Calculated properties

We ran r2SCAN on the (121) face of FeCo2B (space group Pnma) and found that its work function is 4.77 eV.

We ran r2SCAN on lithium scandium tetrafluoride (space group Pbcn) and found that its volume is 11.1 Å³/atom.

We ran r2SCAN on MgPd2Sn2 (space group Pmmn) and found that its density is 8.00 g/cm³, its energy above competing phases is -1 meV/atom, its cohesive energy is 3.82 eV/atom and its states at Fermi level is 0.31 per eV per atom.

We ran HSE06 on Cs3SbS3 (space group P213) and found that its computed least direct gap is 3.60 eV.

We ran HSE06 fit to orders, Monte Carlo on BaCoO2 (space group P3121) (transition: Néel) and found that its Néel temperature by the fit to orders in HSE06 is 167 K. Measurements on it find a Néel temperature of 335 K (by magnetic susceptibility, on a powder).

We ran r2SCAN+rVV10 on K2NaAs (space group P63/mmc) and found that its net moment is 0.00 μB/atom.

We ran the RPA on formation and cohesion (on r2SCAN's orbitals) on ZrNi2Al5 (space group I4/mmm) (remark: from hcp Zr) and found that its formation energy by the RPA is -0.591 eV per atom.

We ran r2SCAN+U on BaTi2O5 (space group Pnma) and found that its shear modulus is 56 GPa and its Young's modulus is 144 GPa.

We ran r2SCAN on Sr2Al2SiO7 (space group P21) and found that its energy of formation is -3.33 eV/atom. In experiments on Sr2Al2SiO7 (P-421m), the formation enthalpy is -941.83 kcal/mol, or -3.4035 eV/atom (298 K).

When Ba3AlO (space group Pm-3m) is calculated with r2SCAN, the volume is 32.8 Å³/atom.

When NH4Fe(SO4)2 (space group R3) is calculated with derived from the RPA on the spins' coupling (on r2SCAN+U's orbitals) (remark: too small to rank the orders), the lead of the best antiparallel order over parallel spins by the RPA is 2 meV per magnetic atom.

When Sr3In2O5F2 (space group I4/mmm) is calculated with r2SCAN, the energy of formation is -2.76 eV/atom.

When RbCrV2O7 (space group P2/c) is calculated with r2SCAN, the shear modulus is 44 GPa and the Young's modulus is 109 GPa.

We ran r2SCAN on SmPt2Si2 (space group P4/nmm) and found that its bulk modulus is 165 GPa.

When SrTe2 (space group Pa-3) is calculated with r2SCAN+U+rVV10, the shear modulus is 7 GPa and the Young's modulus is 20 GPa.

When Ag3PSe4 (space group Pmn21) is calculated with r2SCAN, the shear modulus is 13 GPa and the Young's modulus is 34 GPa.

When BaAg2S2 (space group P-3m1) is calculated with HSE06, the computed band gap is 2.00 eV.

When Mg4ZnS5 (space group R3m) is calculated with G₀W₀@r2SCAN, the least direct gap by G0W0 from r2SCAN is 4.47 eV and the excess of the least direct gap over the band gap by G0W0 from r2SCAN is 0.00 eV.

When Fe7Co (space group Im-3m) is calculated with r2SCAN, the magnetisation μ0M in r2SCAN is 2.52 T.

We ran r2SCAN on Cs2Te2 (space group Pbam) and found that its shear modulus is 8 GPa and its Young's modulus is 20 GPa.

We ran HSE06 on Bi2O2(SO4) (space group C2/c) and found that its computed band gap is 4.04 eV.

When TlPbSe2 (space group Cmcm) is calculated with r2SCAN+rVV10, the density is 7.82 g/cm³, the energy above competing phases is 91 meV/atom and the cohesive energy is 3.14 eV/atom.

We ran r2SCAN on TiCoPt (space group P4/nmm) and found that its volume is 14.4 Å³/atom.

We ran HSE06 on AuInI4 (space group P21/m) and found that its computed band gap is 2.70 eV.